First-principles data

NbMoSn4 (I4/mcm), Bi substituting for Sn, 1 in 16; hybrid DFT (HSE06); density of states within about 0.4 eV of the Fermi level: 0.435 states/eV per atom
hexagonal Al1 B1 Ir3 Y1 (P6$_{3}$/mmc); DFT (r2SCAN); elastic Debye temperature: 377.1 K
monoclinic Au2 Pd1 Zn6 (C2/m), (001) surface, 7.8 Å slab; DFT-PBEsol; surface energy: 1.22 J/m2
tetragonal Fe2 Pt9 V1 (P4/mmm), neutral antisite vanadium on the Pt sublattice (site 1 of 4), 48-atom supercell; DFT (r2SCAN); mean outward shift of the defect site's first shell of neighbours: -0.028 Å; largest shift of a host atom: 0.073 Å
tetragonal Ga1 Pd2 Sn1 Sr1 (P4/nmm), (100) surface, 9.2 Å slab; DFT (r2SCAN); mean distance to the nearest neighbour: 2.690 Å; distance between the film's outermost nuclei: 7.534 Å; shortest distance between two atoms: 2.436 Å
orthorhombic dicopper tin trisulfide (Cmc2$_{1}$); DFT (r2SCAN); volume: 20.0 Å³/atom [lab value: Cu2SnS3 (Cc): volume 20.11 Å³/atom (diffraction)]
rhombohedral ordered TiPtGe$_{0.25}$Si$_{0.75}$ (R3m), neutral v$_\text{Ti}$ defect (site 1 of 4), 36-atom supercell, elemental reference states; DFT-PBEsol (remark: doubtful); formation energy: 4.36 eV
cubic Mo1 Nb1 Rh1 Ta1 (F$\bar{4}$3m); HSE12; density of states within about 0.4 eV of the Fermi level: 0.669 states/eV per atom
orthorhombic Co1 Cu1 Ni1 Ti1 (Pmmm), Zn$_\text{Cu}$ defect, 1/8 substitution; DFT (r2SCAN); lattice constant a: 3.313 Å; lattice constant b: 3.660 Å; lattice constant c: 3.841 Å; mean distance from the doped site to its 12 nearest neighbours: 2.569 Å; change in volume per atom: 0.582 %
B3 aluminum antimonide, Pt$_\text{Al}$ defect, 1/27 substitution; DFT-PBEsol (remark: doubtful); substitution energy: 1.03 eV
tetragonal Pd1 Ta5 (P4/mmm), (110) surface, 9.3 Å slab; DFT-PBEsol; density of states within about 0.2 eV of the Fermi level: 1.072 states/eV per atom
CaCdI4 (C2/m), sheet, 1 layer; rVV10; cleavage energy: 0.25 J/m2
cubic Ca6 Ir1 Pd1 Sr2 (Fm$\bar{3}$m); hybrid DFT (HSE06); density of states within about 0.4 eV of the Fermi level: 0.605 states/eV per atom
Mg3ZnGa4 (P-1), neutral Mg-on-Ga antisite, 32-atom cell, from the pure elements; DFT (r2SCAN); formation energy: 0.14 eV
indium(III) antimonide-I; DFT (r2SCAN); longitudinal speed of sound in a polycrystal: 3.587 km/s; transverse speed of sound in a polycrystal: 1.976 km/s; elastic Debye temperature: 200.0 K [lab value: longitudinal speed of sound 3.7 km/s, transverse speed of sound 1.91 km/s (293 K), Debye temperature 202 K]
stannite Ag2CdGeSe4 (I-42m), (100) surface, 5.9 Å film; DFT-PBEsol; calculated smallest direct gap: 1.189 eV